BeCl2 in Cmce, #64; HSE06+D3; volume per atom: 17.1 Å^3/atom [lab value: BeCl2 (Ibam): volume = 22.58 Å³/atom (diffraction)]
Mg6TlNaSe2S6 in Fm-3m, #225; DFT-r2SCAN; volume per atom: 19.3 Å^3/atom
CuBiTeSe in R3m, #160; DFT-HSE06; volume per atom: 27.8 Å^3/atom
Rb4Hf2O2F10 in Immm, #71; r²SCAN+rVV10; volume per atom: 18.9 Å^3/atom
GaBa3N3 in P63/m, #176; DFT-r2SCAN; volume per atom: 22.9 Å^3/atom
SiSe2 in Ibam, #72; HSE06+D3; volume per atom: 26.3 Å^3/atom [lab value: volume = 28.28 Å³/atom (diffraction)]
NiRe3 in Pm-3m, #221; DFT-PBEsol; volume per atom: 13.5 Å^3/atom
PbZn10Hg in I41/amd, #141; DFT-r2SCAN; volume per atom: 16.5 Å^3/atom
Bi2SbAsO8 in P-1, #2; r²SCAN+rVV10; volume per atom: 12.0 Å^3/atom
Mn3V2Ge3 in P63/mcm, #193; DFT-r2SCAN; volume per atom: 14.6 Å^3/atom
Be8Ni11Ti in P4/mmm, #123; DFT-r2SCAN; volume per atom: 9.2 Å^3/atom
NbMg2LaN4 in I-42m, #121; DFT-r2SCAN; volume per atom: 13.9 Å^3/atom
VS2 in I-42d, #122; DFT-r2SCAN; volume per atom: 24.2 Å^3/atom
Al2ZnSi4P2S in R3m, #160; DFT-r2SCAN; volume per atom: 20.3 Å^3/atom
ordered Mg0.25Cd0.75Te in Amm2, #38; r²SCAN+rVV10; volume per atom: 34.3 Å^3/atom
Fe3CoSi4 in P3; DFT-PBEsol; volume per atom: 10.7 Å^3/atom
Li3UF6 in P21/m; r²SCAN+U; volume per atom: 10.8 Å^3/atom
half-Heusler SnPdZr; DFT-r2SCAN; volume per atom: 21.4 Å^3/atom [lab value: volume = 21.05 Å³/atom (diffraction)]
ordered Mg0.5Zn0.5AlSbTe in P21, #4; DFT-r2SCAN; volume per atom: 30.3 Å^3/atom
AlBe2PSe2 in Cmc21, #36; DFT-HSE06; volume per atom: 18.3 Å^3/atom
SnGa2ZnN4 in I-42m, #121; DFT-r2SCAN; volume per atom: 12.4 Å^3/atom
Pd8SiS in P-4, #81; DFT-r2SCAN; volume per atom: 14.9 Å^3/atom
ordered W0.75Mo0.25AlB in Pmm2, #25; DFT-r2SCAN; volume per atom: 11.5 Å^3/atom
CSe2 in I-42d, #122; r²SCAN+rVV10; volume per atom: 18.9 Å^3/atom
RhPtAgO4 in P2/m, #10; DFT-r2SCAN; volume per atom: 14.6 Å^3/atom
BiSe in C2/m; rev-vdW-DF2; volume per atom: 31.2 Å^3/atom [lab value: BiSe (Fm-3m): volume = 26.87 Å³/atom (diffraction)]
InCdMg5NaO8 in Immm, #71; r²SCANh; volume per atom: 10.5 Å^3/atom
Zr3Ta2Sn3 in P63/mcm; DFT-r2SCAN; volume per atom: 21.2 Å^3/atom
Mn2Cr3Li13Si10HF10 in P4/mmm, #123; DFT-r2SCAN; volume per atom: 9.9 Å^3/atom
HfNa2O3 in C2/m, #12; DFT-r2SCAN; volume per atom: 12.2 Å^3/atom
InN in F-43m, #216; r²SCAN+rVV10; volume per atom: 15.5 Å^3/atom [lab value: InN (P63mc): volume = 15.39 Å³/atom (diffraction)]
WSi4As2P4 in P-6m2, #187; rev-vdW-DF2; volume per atom: 20.2 Å^3/atom